Calculated properties

Within HSE06, a (100)-oriented surface of tetragonal GaIn2PSb2 (I-4m2) (8.7 Å slab) is found to have a calculated direct band gap of 1.142 eV.

Within HSE06, a (11-20)-oriented surface of trigonal BiCsGaH (P3m1) (13.6 Å slab) is found to have a calculated direct band gap of 1.568 eV.

Within HSEsol, a (100)-oriented surface of orthorhombic Ga5N2P3 (Imm2) (7.1 Å slab) is found to have a calculated direct band gap of 2.356 eV.

Within PBEsol, a (001)-oriented surface of monoclinic BaTeO4 (barium tellurate) (P2_1/c) (20.3 Å slab) is found to have a calculated direct band gap of 2.371 eV.

Within HSE06, a (100)-oriented surface of orthorhombic Pb3SeTe2 (Pmmn) (4.5 Å slab) is found to have a calculated direct band gap of 1.735 eV.

A (010)-oriented surface of monoclinic IrP2 (iridium diphosphide) (P2_1/c) (5.8 Å slab) was studied in r2SCAN, where its calculated direct band gap equals 0.889 eV.

Within r²SCAN+D3(BJ)-ATM, monoclinic Cd2K2O4Sr (C2/m) is found to have a calculated direct band gap of 1.802 eV.

Within HISS, the (100) surface of RbAgO2 (Cmcm) (11.6 Å film) is found to have a calculated direct band gap of 3.420 eV.

A (100)-oriented surface of tetragonal AgBaBi (P4/nmm) (7.5 Å slab) was studied in LDA, where its calculated direct band gap equals 0.352 eV.

Sr2PtH6 (Cmce) was studied in rev-vdW-DF2, where its calculated direct band gap equals 1.396 eV.

Within HSEsol, the (11-20) surface of SrTiSb2 (R-3m) (4.1 Å film) is found to have a calculated direct band gap of 1.379 eV.

Within HSE06, a (100)-oriented surface of alpha-vanadia (Pmmn) (5.3 Å slab) is found to have a calculated direct band gap of 4.397 eV. Experiment gives bulk V2O5 (Pmmn) a smallest direct gap of 2.3 eV (powder, diffuse reflectance).

A (11-20)-oriented surface of rhombohedral GaSe2Y (R-3m) (8.1 Å slab) was studied in HSE06, where its calculated direct band gap equals 2.067 eV.

Within HSE06, a (110)-oriented surface of tetragonal sodium tetrahydridoborate (P4_2/nmc) (9.0 Å slab) is found to have a calculated direct band gap of 7.257 eV.

monoclinic O4PtSn (C2/m) was studied in HSE06+D3, where its calculated direct band gap equals 3.882 eV.

Within HSE06, orthorhombic ordered In0.5Al0.5N (Pna2_1) is found to have a calculated direct band gap of 2.828 eV. In the lab, In0.5Al0.5N (alloy, wurtzite, P63mc) shows an optical gap of 2.56 eV (film, sputtered on sapphire, degenerate n-type 10^20-10^21 cm-3, Burstein-Moss shifted).

Within HSE06, a (010)-oriented surface of monoclinic MgPb2Se4Sn (C2/m) (10.4 Å slab) is found to have a calculated direct band gap of 0.876 eV.

Within HSE06, a (100)-oriented surface of tetragonal ordered GaAs0.8Sb0.2 (I-4) (9.1 Å slab) is found to have a calculated direct band gap of 1.525 eV.

Na2CdGeO4 (I-4) was studied in r2SCAN, where its calculated direct band gap equals 2.907 eV.

Ga2SeTe2 (Cc) was studied in HISS, where its calculated direct band gap equals 2.326 eV and its reciprocal of the direction-averaged inverse hole effective mass equals 0.392 m0. Experiment gives Ga2SeTe2 (defect zincblende, vacancies without long-range order, F-43m) a band gap of 1.27 eV (optical transmission and reflectance).

A (10-10)-oriented surface of rhombohedral CdSe4Sn3 (R-3m) (6.0 Å slab) was studied in HISS, where its calculated direct band gap equals 0.549 eV.

A (100)-oriented surface of tetragonal ordered GaAs0.6Sb0.4 (I-4m2) (6.2 Å slab) was studied in PBEsol (remark: doubtful: the gap is so narrow that the bands may be crossed or inverted), where its calculated direct band gap equals 0.374 eV. When GaAs0.6Sb0.4 (alloy, F-43m) is measured, the band gap is 0.95 eV (298 K, E0 transition; flash-evaporated films and bulk samples, optical measurement).

Within r2SCAN, orthorhombic Sr2GeO4 (strontium orthogermanate) (Fddd) is found to have a calculated direct band gap of 4.287 eV.

orthorhombic GaLuO3 was studied in PBEsol, where its calculated direct band gap equals 3.887 eV.